Simulation summary

We ran PET-OMAD-S (machine-learned potential) on HfZrTaNbSn2 (space group Aem2) and found that its average volume per atom is 20.6 Å³/atom.

We ran AM05+SOC on CoPd2PtNi4 (space group P4/mmm) and found that its net spin moment is 0.69 μ_B/atom.

We ran SevenNet-l3i5 (machine-learned potential) on double perovskite Sr2AlTaO6 (space group Fm-3m) (-1% uniaxial strain along [110]) and found that its average volume per atom is 12.1 Å³/atom.

We ran r2SCAN on triclinic cupric tungstate and found that its maximum distance from W to its first-shell neighbors is 2.177 Å.

When β-stannous sulfide (space group Cmcm) (+2% biaxial strain in the (001) plane) is calculated with HSE12s, the calculated E_g (direct) is 1.204 eV. Measurements on unstrained SnS (alpha-SnS, orthorhombic Pnma) find a smallest direct gap of 1.3 eV (single crystal, 300 K, spectroscopic ellipsometry).

When Ta6VRu (space group I4/mmm) is calculated with PBEsol+DMFT, the maximum long-time d-shell magnetic moment in the paramagnetic phase is 0.545 Bohr magnetons, the max. d-shell μ_inst is 1.897 Bohr magnetons and the effective mass enhancement is 1.192.

When Ba2Si3O8 (space group P21) (+1.5% biaxial strain in the (001) plane, other dimensions held) is calculated with GW (G₀W₀@PBEsol), the calculated E_g is 6.63 eV.

When Sr2CaSnO (space group P4/mmm) is calculated with MACE-MPA-0+D3(BJ) (machine-learned potential), the bulk modulus is 55 GPa.

When yttrium oxide fluoride (YOF) (space group P6_3/mmc) is calculated with MS2 (remark: doubtful: it includes the strain energy of another functional's geometry), the E_f is -3.78 eV atom⁻¹. Measurements on YOF (R-3m) find a formation enthalpy of -1235 kJ/mol (powder, 298 K, oxide melt drop solution calorimetry).

When PuOs2Si2 (space group I4/mmm) is calculated with HSE06, the mean density of states in a window of roughly ±0.2 eV centred on E_F is 0.377 states/eV per atom, the spin polarization near E_F is -2.22 % and the max. atomic spin moment m_s is 4.857 Bohr magnetons.

We ran SCAN on ScTaMoIr (space group F-43m) and found that its mean density of states in a window of roughly ±0.2 eV centred on E_F is 0.971 states/eV per atom and its ⟨v_F⟩ is 3.380 10⁵ m/s.

We ran MACE-MPA-0 (machine-learned potential) on Zr2CoNiPb2 (space group P-4m2) and found that its elastic stiffness c44 is 51.28 GPa, its Poisson's ratio (Hill) is 0.313, its longitudinal acoustic velocity (polycrystalline average) is 4.455 km/s, its transverse elastic wave velocity in the polycrystal is 2.326 km/s and its Debye characteristic temperature from elastic data is 284.0 K.

When ZrFeSi (space group P4/nmm) is calculated with r2SCAN, the bulk modulus is 151 GPa.

When In4Al3As4P3 (space group R3m) is calculated with GFN1-xTB (tight binding), the average volume per atom is 24.5 Å³/atom.

We ran RPA@r²SCAN on CaTeSe2 (space group P4mm) (remark: doubtful: it includes the strain energy of another functional's geometry) and found that its E_f is -0.88 eV atom⁻¹.

When SnPt2S3Se3 (space group P3m1) is calculated with HSE06+D3, the average volume per atom is 21.6 Å³/atom.

When chalcopyrite zinc tin diphosphide (+1% biaxial strain in the (001) plane) is calculated with PBEsol+D3(BJ), the strain energy E_s is 1.449 meV atom⁻¹ and the half-trace of the in-plane stress tensor (compression negative) is 1.087 GPa.

When Sc4Se3Te3 (space group R-3m) (+1.5% biaxial strain in the (0001) plane, other dimensions held) is calculated with SCAN+rVV10, the calculated E_g is 0.80 eV.

When Zn3Se2Te (space group I-4m2) is calculated with PBEsol, the transverse elastic wave velocity in the polycrystal is 2.192 km/s and the Debye characteristic temperature from elastic data is 252.2 K.

When WAl5 (space group R32) is calculated with PBEsol, the E_f is -0.15 eV atom⁻¹.

We ran r²SCAN+D3(BJ) on MgSn2Bi2 (space group R-3m) (remark: doubtful: it includes the strain energy of another functional's geometry) and found that its E_f is 0.00 eV atom⁻¹.

When CoRu2Sb (space group Fm-3m) (+1% biaxial strain in the (111) plane) is calculated with SevenNet-l3i5 (machine-learned potential), the average volume per atom is 15.0 Å³/atom.

We ran PBEsol on Rh21CoPt2 (space group Immm) and found that its mean density of states in a window of roughly ±0.4 eV centred on E_F is 1.393 states/eV per atom, its spin polarization near E_F is 2.11 % and its max. atomic spin moment m_s is 1.784 Bohr magnetons.

We ran WC on CsScMnI6 (space group P312) (-3% biaxial strain in the (0001) plane) and found that its net spin moment is 0.56 μ_B/atom.